{"compound": "Ge2Se3S", "space_group": "Fmm2", "method": "HISS", "average volume per atom [Å³ per atom]": 22.3}
{"compound": "CsNa2RhCl6", "space_group": "R-3", "system": "under an applied pressure of 8 GPa", "method": "r2SCAN", "average volume per atom [Å³ per atom]": 22.1}
{"compound": "SrMnIrP2", "space_group": "I-4m2", "method": "r2SCAN", "average volume per atom [Å³ per atom]": 17.8}
{"compound": "SrCr2C2", "space_group": "I4/mmm", "system": "-1% (001) biaxial strain", "method": "HSE06", "remark": "doubtful", "average volume per atom [Å³ per atom]": 14.6}
{"compound": "GaAsO4", "space_group": "C2221", "method": "PBE0", "average volume per atom [Å³ per atom]": 15.8, "experiment": "GaAsO4 (P3121): volume 13.61 Å³/atom (173 K, diffraction)"}
{"compound": "ZrTiZnIn", "space_group": "P4mm", "method": "PET-OMat-S (machine-learned potential)", "average volume per atom [Å³ per atom]": 18.9}
{"compound": "NiSi2", "space_group": "Pnnm", "method": "r²SCAN+rVV10", "average volume per atom [Å³ per atom]": 13.4, "experiment": "NiSi2 (Fm-3m): volume 13.17 Å³/atom (diffraction)"}
{"compound": "BaPdZn2", "space_group": "R-3m", "method": "r²SCAN+SOC", "average volume per atom [Å³ per atom]": 24.1}
{"compound": "LiFeSn2O6", "space_group": "R3", "method": "PBEsol", "remark": "not the ground state", "average volume per atom [Å³ per atom]": 11.2}
{"compound": "SrMgPdSn2", "space_group": "F222", "method": "r2SCAN", "average volume per atom [Å³ per atom]": 25.0}
{"compound": "Hg2Zn2TeS3", "space_group": "Cm", "method": "optPBE-vdW", "average volume per atom [Å³ per atom]": 25.9}
{"compound": "CoPt2Sn", "space_group": "P4/mmm", "method": "PET-OMat-S (machine-learned potential)", "remark": "not the ground state", "average volume per atom [Å³ per atom]": 15.6}
{"compound": "Sr2GaSn", "space_group": "Amm2", "method": "SevenNet-l3i5 (machine-learned potential)", "average volume per atom [Å³ per atom]": 33.4}
{"compound": "spinel Ni2GeO4", "system": "under an applied pressure of 4 GPa", "method": "r²SCAN+rVV10", "average volume per atom [Å³ per atom]": 9.7}
{"compound": "LaAgSb", "space_group": "P63/mmc", "method": "MACE-MPA-0 (machine-learned potential)", "average volume per atom [Å³ per atom]": 26.8}
{"compound": "Ga2BiAsO8", "space_group": "Cmmm", "method": "r²SCAN+D4", "average volume per atom [Å³ per atom]": 10.5}
{"compound": "Ca6Cu2AuBi3", "space_group": "Immm", "method": "PET-OMat-S (machine-learned potential)", "average volume per atom [Å³ per atom]": 27.4}
{"compound": "IrNiCu2", "space_group": "P4mm", "method": "HSE06", "average volume per atom [Å³ per atom]": 12.2}
{"compound": "Rb2Li3I5", "space_group": "C2/m", "method": "PET-MAD-S 1.6 (machine-learned potential)", "average volume per atom [Å³ per atom]": 36.3}
{"compound": "Cd6TeSe5", "space_group": "Cm", "method": "bond-order (force field)", "average volume per atom [Å³ per atom]": 28.5}
{"compound": "La2PtAuZn4", "space_group": "Amm2", "method": "PBEsol", "average volume per atom [Å³ per atom]": 19.5}
{"compound": "V5Mo2", "space_group": "I4/mmm", "method": "PET-OMAD-S (machine-learned potential)", "average volume per atom [Å³ per atom]": 13.6}
{"compound": "Cu3Au-type MnNi3", "method": "HSE06", "average volume per atom [Å³ per atom]": 11.6, "experiment": "volume 11.60 Å³/atom (diffraction)"}
{"compound": "TiMo5", "space_group": "Cmmm", "method": "r2SCAN", "average volume per atom [Å³ per atom]": 15.6}